Formula  Space group  Theory  Volume [Å³/atom]  experiment
calcium cerium uranium oxide (CaCeUO6)  P3m1, trigonal  DFT-PBEsol  12.9  -
Ba2SbH  R-3m, rhombohedral  r2SCAN+rVV10  32.6  -
intermetallic Rh6Ir3Au  P4/mmm, tetragonal  DFT-PBEsol  14.0  -
intermetallic MgPd5  P4/mmm, tetragonal  DFT (r2SCAN)  15.1  -
rock-salt LaS  Fm-3m  DFT (r2SCAN)  25.5  volume 25.08 Å³/atom (diffraction)
fluorite-type BiO2  -  DFT-PBE  14.0  BiO2 (P21/m): volume 23.80 Å³/atom (298 K, diffraction)
holmium selenide (HoSe3)  Cmcm, orthorhombic  vdW-DF-cx  22.4  -
LaThB2C2  P2_1/m, monoclinic  DFT (r2SCAN)  16.0  -
Pd4Pb5  R-3m  DFT (r2SCAN)  23.5  -
ordered Mg0.5Cd0.5Ag  Fm-3m, cubic  DFT-PBE  18.9  volume 18.29 Å³/atom (diffraction)
Cs2Sn2O3  I213  DFT (r2SCAN)  26.1  Cs2Sn2O3 (Pnma): volume 26.63 Å³/atom (diffraction)
neodymium nickel rhodium carbide (Nd2NiRhC4)  Pmm2, orthorhombic  DFT (r2SCAN)  13.8  -
HfIrGa  P-62m  DFT (r2SCAN)  16.6  -
Ba2ScO2(BO3)  Ima2, orthorhombic  DFT (r2SCAN)  14.0  -
PrBS3  Pna2_1, orthorhombic  DFT (r2SCAN)  20.8  volume 20.15 Å³/atom (295 K, diffraction)
calcium beryllium fluoride (CaBeF4)  I4_1/a, tetragonal  r2SCAN+rVV10  10.7  -
sodium barium lanthanum oxide (Na3BaLaO4)  P2_1/m, monoclinic  DFT (r2SCAN)  17.2  -
intermetallic KLiPt  P4/nmm, tetragonal  r2SCAN+rVV10  22.8  -
intermetallic MgCu2Ag  Pmmn, orthorhombic  DFT-PBEsol  14.2  -
calcium scandium niobium antimonide (Ca2ScNbSb2)  P-4m2, tetragonal  r2SCAN+rVV10  25.4  -
calcium technetium cobalt phosphide (CaTc3Co3P4)  P-6m2, hexagonal  DFT (r2SCAN)  13.0  -
intermetallic K2Pt3Tl5  P6/mmm, hexagonal  DFT (r2SCAN)  36.2  -
neodymium nickel ruthenium phosphide (NdNiRuP2)  P4/nmm, tetragonal  DFT (r2SCAN)  15.6  -
Mg3SbAs  P3m1, trigonal  DFT (r2SCAN)  23.7  -
Li2CeP2  P-3m1  DFT (r2SCAN)  19.9  -
CaPb2I6  I-4m2  rev-vdW-DF2  47.5  -
L12 PdCu3  Pm-3m  DFT-PBE  12.9  volume 12.56 Å³/atom (diffraction)
intermetallic NpAl4  Imma, orthorhombic  DFT (r2SCAN)  19.0  -
intermetallic Ca3Pd2  R-3, rhombohedral  DFT (r2SCAN)  25.9  -
SrTe3O8  P4_2/m, tetragonal  DFT (r2SCAN)  13.3  volume 13.15 Å³/atom (295 K, diffraction)
Cd(IO3)2  Fdd2, orthorhombic  r2SCAN+rVV10  14.8  Cd(IO3)2 (P212121): volume 15.86 Å³/atom (diffraction)
Ni2Sb2Te  P6_3mc, hexagonal  DFT (r2SCAN)  20.5  -